DFT results

WC run on orthorhombic tantalum molybdenum nitride TaMoN2 [Imm2, orthorhombic] finished: theoretical energy band gap = 0.00 eV
DFT-r2SCAN run on tetragonal Co-Cu-Al compound CoCuAl2 [P4/mmm, tetragonal] finished: electronic DOS in a window of about ±0.2 eV centered on the Fermi energy = 0.507 states/eV per atom, Fermi velocity averaged over the Fermi surface = 4.666 10⁵ m/s
DFT-PBEsol run on orthorhombic hafnium niobium vanadium oxide HfNb2VO8 [Cmmm, orthorhombic] (remark: doubtful: the average over energy may be far from the value at the Fermi level itself, and can even change the other way) finished: electronic DOS in a window of about ±0.4 eV centered on the Fermi energy = 0.404 states/eV per atom
PBE+U run on orthorhombic potassium zinc chromium fluoride KZnCrF6 [Imma, orthorhombic] finished: formation energy = -2.94 eV atom⁻¹
r2SCAN+SOC run on trigonal ordered Ta0.5Nb0.5P [P3m1, trigonal] (remark: doubtful: it includes the strain energy of another functional's geometry) finished: formation energy = -0.22 eV atom⁻¹
rSCAN run on HfTiSi2 [Pmn21], -2.25% biaxial strain in the (001) plane finished: electronic DOS in a window of about ±0.2 eV centered on the Fermi energy = 0.252 states/eV per atom
DFT-PBE run on orthorhombic Ta-Au-Li compound Ta2AuLi [Pmmm, orthorhombic] finished: electronic DOS in a window of about ±0.2 eV centered on the Fermi energy = 0.915 states/eV per atom, Fermi velocity averaged over the Fermi surface = 3.950 10⁵ m/s
DFT (LDA) run on trigonal Al2NP [P3m1, trigonal], at 1.5 GPa finished: unit cell dimension a = 3.432 angstrom, c-axis lattice parameter = 17.07 angstrom, D_calc = 2.830 g/cm^3, avg. NN distance r_NN = 2.020 angstrom, shortest N–X distance (X in the first shell) = 1.861 angstrom, maximum first-shell N–neighbour separation r_max = 2.035 angstrom
rev-vdW-DF2 run on orthorhombic lead selenide [Cmcm, orthorhombic] finished: mean atomic volume = 28.7 Å3/atom; vs expt.: PbSe (Fm-3m): volume 28.71 Å³/atom (diffraction)
GFN1-xTB (tight binding) run on BN [F-43m], at 1.5 GPa finished: theoretical minimum direct band gap = 9.908 eV; vs expt.: BN (hexagonal layered, P63/mmc): smallest direct gap 6.36 eV (film, 300 K, photocurrent excitation spectroscopy)
GFN1-xTB (tight binding) run on GeSi7 [P3m1] finished: theoretical minimum direct band gap = 0.949 eV
DFT-PBEsol run on tetragonal ordered Ca0.5Sr0.5SnO3 [P4/mmm, tetragonal], at 8 GPa finished: unit cell dimension a = 5.634 angstrom, c-axis lattice parameter = 3.982 angstrom, D_calc = 6.059 g/cm^3, avg. NN distance r_NN = 2.155 angstrom, shortest Sn–X distance (X in the first shell) = 1.991 angstrom, maximum first-shell Sn–neighbour separation r_max = 1.992 angstrom